Calculated properties

When titanium trisulphide [P21/m, monoclinic] (+1.5% shear strain between [010] and [001]) is calculated with r2SCAN+D3(BJ) (remark: doubtful), the m_h* (harmonic average over directions) is 0.699 m0. When unstrained TiS3 (P21/m) is measured, the hole mass is 0.95 m_e (along b, nano-ARPES).